DFT results

| compound | space group | system | method | calculated width of the largest electronic gap close to EF [eV] | calculated HOMO-LUMO gap [eV] | experiment |
|---|---|---|---|---|---|---|
| CaMgCl4 | C2/m | - | HSE06@PBE | 6.507 | 6.507 | - |
| Be3ZnO4 | I-42m | B substituting for Be (site 1 of 2), under +0.5% of biaxial strain in the (001) plane, 1 in 15 | DFT (PBE) | 4.397 | 0.000 | - |
| thallium bismuth sulfide | R-3m | - | WC | 0.205 | 0.205 | band gap = 0.4 eV |
| Ga8Te4Se3S | P3m1 | - | HSE06@PBE | 0.812 | 0.812 | - |
| W3MoO12 | P4 | - | DFT (PBE) | 0.460 | 0.460 | - |
| 1T-tin disulfide | - | - | HSE06@PBE | 2.152 | 2.152 | band gap = 2.2 eV (298 K, direct) |
| Cs2AgInCl6 double perovskite | Fm-3m | neutral In interstitial, 30-atom cell | DFT (PBEsol) | 0.812 | 0.000 | - |
| tantalum pentoxide | Pmmn | substitutional N impurity at the O site (site 2 of 3), N doping level: 5% | DFT (PBEsol) | 0.648 | 0.000 | undoped Ta2O5 (phase not stated): band gap = 4.0 eV |
| Tl3Al3P3SbAs2 | P31m | neutral As vacancy, 36-atom cell | DFT-LDA | 0.257 | 0.000 | - |
| Pb2SSe | R-3m | neutral native S interstitial, calculated in a cell of 28 atoms | hybrid DFT (HSE06) | 0.811 | 0.811 | undoped PbS0.5Se0.5 (alloy, Fm-3m): band gap = 0.33 eV (300 K) |
| monazite-type bismuth arsenate | - | neutral H interstitial, calculated in a cell of 24 atoms | DFT (PBE) | 1.596 | 0.664 | - |
| ScInN2 | R-3m | (0001) biaxial strain ε = +2% (a {111} plane of the underlying cubic structure) | DFT (PBEsol) | 1.704 | 1.704 | - |